DFT results

DFT (r2SCAN) run on Ga12P6As3BiSb2 (P1) finished: computed minimum direct band gap = 0.146 eV
DFT-PBE run on tantalum niobium tungsten carbide Ta2NbWC4 (P-6m2), -3% isotropic strain within the (0001) plane finished: N(E) within ~0.2 eV of EF = 0.628 states/eV per atom, strain energy = 45.97 meV per atom, mean in-plane stress (negative in compression) = -22.93 GPa
DFT-PBE run on intermetallic CoCu (P-6m2), +1.5% isotropic strain within the (10-10) plane finished: computed band-gap energy = 0.00 eV
DFT-PBEsol run on Ga3Al3P5As (P3m1), +0.5% isotropic strain within the (0001) plane finished: effective mass of electrons = 0.31 m₀
DFT-PBEsol run on CPb3 (P-4m2), +2% isotropic strain within the (001) plane (remark: doubtful) finished: strain energy = 4.105 meV per atom
DFT-PBE run on intermetallic SmY2CrCo (Pnnm) finished: mean atomic volume = 24.2 Å3/atom
DFT (r2SCAN) run on Sr2MgWO6 (strontium magnesium tungstate) (I4/m) finished: a-axis length = 5.578 Å, lattice parameter c = 7.976 Å, ρ = 6.415 g cm⁻³, nearest-neighbor distance averaged over all atoms = 2.078 Å [observed: a = 5.585, c = 7.946 Å (powder X-ray diffraction)]
DFT (LDA) run on ordered LiTa0.5Nb0.5O3 (Fm-3m), under an applied pressure of 10 GPa finished: computed band-gap energy = 2.02 eV
PBE+D3(BJ) run on AlBN2 (P-3m1) finished: mean atomic volume = 12.3 Å3/atom
MACE-MPA-0 (machine-learned potential) run on CdHgO2 (P4/mmm), +0.8% biaxial strain in the (001) plane finished: strain energy = 0.479 meV per atom, mean in-plane stress (negative in compression) = 0.650 GPa
DFT-PBEsol run on BaTiO3 (Amm2) finished: average high-frequency dielectric constant = 5.614, directionally averaged long-wavelength refractive index = 2.369 [observed: refractive index = 2.395 (orthorhombic, at 589 nm, least principal value); BaTiO3 (P4mm): electronic permittivity = 5.8 (square of refractive index)]
GW (G0W0 from PBE) run on InHfN2F (P-6m2) finished: computed minimum direct band gap = 1.083 eV
DFT-PBE run on tin nitride Sn2N (I41/amd) finished: N(E) within ~0.2 eV of EF = 0.415 states/eV per atom
rev-vdW-DF2 run on SbB5N6 (Cm) finished: mean atomic volume = 11.4 Å3/atom
DFT-PBEsol run on gold copper iodide AuCuI2 (R3m) (remark: doubtful: the gap is so narrow that the bands may be inverted) finished: mh* (harmonic average over directions) = 0.147 m₀
MACE-MPA-0 (machine-learned potential) run on NbMo2GeSi5 (Cm) finished: formation energy per atom = -0.43 eV per atom
DFT-PBE run on titanium tungsten silicide TiW3Si8 (Immm) finished: mean atomic volume = 13.8 Å3/atom
PET-MAD-S 1.6 (machine-learned potential) run on titanium zirconium molybdenum carbide Ti2ZrMoC4 (C2/m), -1% isotropic strain within the (001) plane finished: strain energy = 3.702 meV per atom, mean in-plane stress (negative in compression) = -5.535 GPa
MACE-MPA-0 (machine-learned potential) run on hcp potassium finished: frequency of the lowest Γ-point optical mode (negative values denote imaginary frequencies) = 21.48 1/cm
PBE+U run on barium tungsten manganese oxide Ba4WMn3O12 (Im-3m) finished: a-axis length = 8.114 Å
DFT-PBEsol run on Mn4Ir3RhSi4 (Pm) (remark: doubtful: it includes the strain energy of another functional's geometry) finished: formation energy per atom = -0.53 eV per atom
r2SCAN+rVV10 run on BaSrZn2O2S2 (Amm2), -2.25% biaxial strain in the (001) plane, other dimensions held finished: computed band-gap energy = 2.60 eV
DFT-PBE run on PbSiC2 (P3m1), -2% biaxial strain in the (0001) plane finished: a-axis length = 3.339 Å, lattice parameter c = 5.742 Å, ρ = 7.769 g cm⁻³, nearest-neighbor distance averaged over all atoms = 1.970 Å, minimum distance from Pb to its nearest neighbors = 2.177 Å, maximum first-shell Pb–neighbour separation r_max = 2.321 Å
DFT-PBEsol run on TiSiC2 (R3m) finished: frequency of the lowest Γ-point optical mode (negative values denote imaginary frequencies) = 164.7 1/cm, average high-frequency dielectric constant = 13.29, directionally averaged long-wavelength refractive index = 3.645
DFT-PBE run on In2BPSb2 (P3m1) finished: mean atomic volume = 26.8 Å3/atom
DFT (LDA) run on Pt2RhCu9 (P4/mmm) finished: N(E) within ~0.4 eV of EF = 0.556 states/eV per atom
WC run on B2 MgAg (Pm-3m) finished: N(E) within ~0.2 eV of EF = 0.277 states/eV per atom, mean Fermi speed = 12.67 10⁵ m/s
MACE-MPA-0 (machine-learned potential) run on Mo3CrN4 (P-3m1) finished: K0 = 412 GPa
DFT (LDA) run on TiReS2Te2 (P-6m2), at 1 GPa finished: N(E) within ~0.2 eV of EF = 0.915 states/eV per atom
DFT-PBE run on ordered Al0.5Ga0.5F3 (R-3), +2.25% isotropic strain within the (0001) plane finished: out-of-plane strain ε⊥ for the (0001) orientation = -0.905 %
DFT-PBE run on TiTe2 (titanium ditelluride), 2D sheet finished: vacuum work function = 4.86 eV
DFT-PBE run on NaGe3P3 (Pmc21), -3% equibiaxial strain in (001), other strain components zero finished: strain energy = 12.32 meV per atom, mean in-plane stress (negative in compression) = -2.940 GPa